First-principles data

Within optB86b-vdW, Cd4Mg3SeTe6 (space group Cm) ((001) in-plane biaxial strain of +2%) is found to have a calculated Eg (direct) of 1.153 eV.
Within DFT-r2SCAN, a 2D form of HfPbNP (biaxially strained in plane by +3%) (remark: doubtful) is found to have an IP of 4.58 eV.
Within PBE+D3(BJ), zirconium ditelluride (ZrTe2) (space group Pa-3) is found to have a Debye temperature derived from elastic moduli of 190.6 K.
Within DFT (LDA), sulfur (S) (space group P3221) (at 1.5 GPa) is found to have an effective mass of electrons of 0.83 m_0.
cubic zirconium nitride was studied in DFT-PBE (remark: without LO-TO splitting), where its top zone-centre optical mode equals 478 cm⁻¹.
rock-salt indium monoselenide was studied in DFT-PBEsol, where its elastic tensor component C44 equals 13.05 GPa.
NbW3S7Se (space group P3m1) was studied in optB88-vdW, where its average DOS within approximately ±0.4 eV of the Fermi level equals 0.194 states/eV per atom.
Within WC, vanadium disulfide (VS2) (space group P-3m1) is found to have an average DOS within approximately ±0.2 eV of the Fermi level of 0.678 states/eV per atom and an average Fermi velocity of 3.462 10⁵ m/s.
AlIn3N4 (space group P-43m) was studied in DFT-PBEsol, where its calculated Eg (direct) equals 0.408 eV.
cesium hexafluorotitanate (Cs2TiF6) (space group P-3m1) (+2.4% strain applied along the [1-100] axis) was studied in DFT (LDA), where its calculated E_gap equals 4.99 eV.
Within DFT-PBEsol, h-tungsten(VI) oxide (space group P6/mmm) (at 20 GPa) is found to have a V/N of 13.7 Å³ per atom. In experiments on WO3 (P6/mmm) at ambient pressure, the volume is 14.99 Å³/atom (diffraction).
BeBrCl (space group Ima2) (-1% strain applied along the [001] axis) was studied in PBE+D3(BJ), where its V/N equals 24.3 Å³ per atom.